crystal, symmetry, theory, atomic volume [Å³ per atom], observed
SrPdF4, P42/mmc, DFT-r2SCAN, 17.3, -
AgAlSiS4, I-4, DFT-PBE, 22.0, -
nickel selenate (NiSeO4), Cmcm, r2SCAN+rVV10, 11.4, volume = 11.58 Å³/atom (diffraction)
Pt5C2O2Cl10, P1, r2SCAN+D4, 22.8, -
cesium tetrathioantimonate (Cs3SbS4), R3c, DFT-r2SCAN, 37.5, "Cs3SbS4 (Pnma): volume = 36.21 Å³/atom (298 K, diffraction)"
Sr2MgWO6, I4/m, DFT-r2SCAN, 12.4, -
magnesium indium telluride (MgIn2Te4), I-4, DFT-r2SCAN, 36.2, -
YbIr2Si2, I4/mmm, DFT-r2SCAN, 16.3, -
ScSCl, Pmmn, DFT-PBE, 27.2, -
defect chalcopyrite cadmium gallium telluride, I-4, r2SCAN+rVV10, 31.9, volume = 31.32 Å³/atom (diffraction)
HfNi2CdSb2, R3m, DFT-PBEsol, 18.8, -
thallium antimony sulfide (TlSbS2), P-1, DFT-r2SCAN, 27.2, -
Ge5Sb2Te5, Cm, r2SCAN+D4, 27.9, -
LiLuS2, I41/amd, r2SCANh, 19.4, -
Na7Fe2S6, C2/m, DFT-r2SCAN, 21.7, -
Mg3Pt4Zn, P4/mmm, DFT-r2SCAN, 15.1, -
Tl2CuAu3Se3, P2/c, r2SCAN+rVV10, 24.0, -
TaRuP, F-43m, DFT-r2SCAN, 16.4, -
CaPtIn, Pnma, DFT-r2SCAN, 22.4, volume = 22.16 Å³/atom (diffraction)
NaAg2TaTe4, I-42m, r2SCAN+rVV10, 30.3, -
UMgSn, P4/nmm, DFT-PBE, 25.5, -
BeB4, Cmc21, DFT-PBE, 6.7, -
Sr4Mn3O8Cl2, I4/mmm, DFT-r2SCAN, 14.1, volume = 14.16 Å³/atom (diffraction)
KTaN2, Pna21, DFT-PBE, 19.0, -